First-principles data

With first-order quasi-harmonic phonons in HSE06 (with r²SCAN's k-mesh correction), we obtain for ordered In0.5Al0.5Sb [P-4m2] a quasi-harmonic atomic volume at 300 K (HSE06) of 32.22 Å³ per atom and a fraction of the positive expansion contribution compensated by NTE modes (mode Grüneisen parameter γi < 0) at 300 K, calculated with HSE06 of 26 %.
With first-order quasi-harmonic phonons in HSE06 (with r²SCAN's k-mesh correction), we obtain for Al2GeTe [I-42d] a quasi-harmonic atomic volume at 300 K (HSE06) of 26.98 Å³ per atom and a fraction of the positive expansion contribution compensated by NTE modes (mode Grüneisen parameter γi < 0) at 300 K, calculated with HSE06 of 19 %.
Calculations on Ga2Mg2SeS4 [P-3m1] with first-order quasi-harmonic phonons in HSE06+D3 (with r²SCAN's k-mesh correction) yield a quasi-harmonic atomic volume at 300 K (HSE06) of 20.09 Å³ per atom and a fraction of the positive expansion contribution compensated by NTE modes (mode Grüneisen parameter γi < 0) at 300 K, calculated with HSE06 of 1 %.
Calculations on NiCu2Zn [P4/mmm] with first-order quasi-harmonic phonons in HSE06 (with r²SCAN's k-mesh correction) yield a quasi-harmonic atomic volume at 300 K (HSE06) of 12.07 Å³ per atom and a fraction of the positive expansion contribution compensated by NTE modes (mode Grüneisen parameter γi < 0) at 300 K, calculated with HSE06 of 0.00 %. As measured, NiCu2Zn (P4/mmm) has a volume of 12.01 Å³/atom (diffraction).
With first-order quasi-harmonic phonons in HSE06 (with r²SCAN's k-mesh correction), we obtain for FeB-type titanium monosilicide a quasi-harmonic atomic volume at 300 K (HSE06) of 14.70 Å³ per atom and a fraction of the positive expansion contribution compensated by NTE modes (mode Grüneisen parameter γi < 0) at 300 K, calculated with HSE06 of 0.00 %.
With first-order quasi-harmonic phonons in HSE06 (with r²SCAN's k-mesh correction), we obtain for ordered Mg0.4Zn0.6Se0.2S0.8 [Cmc2_1] a quasi-harmonic atomic volume at 300 K (HSE06) of 21.86 Å³ per atom and a fraction of the positive expansion contribution compensated by NTE modes (mode Grüneisen parameter γi < 0) at 300 K, calculated with HSE06 of 18 %.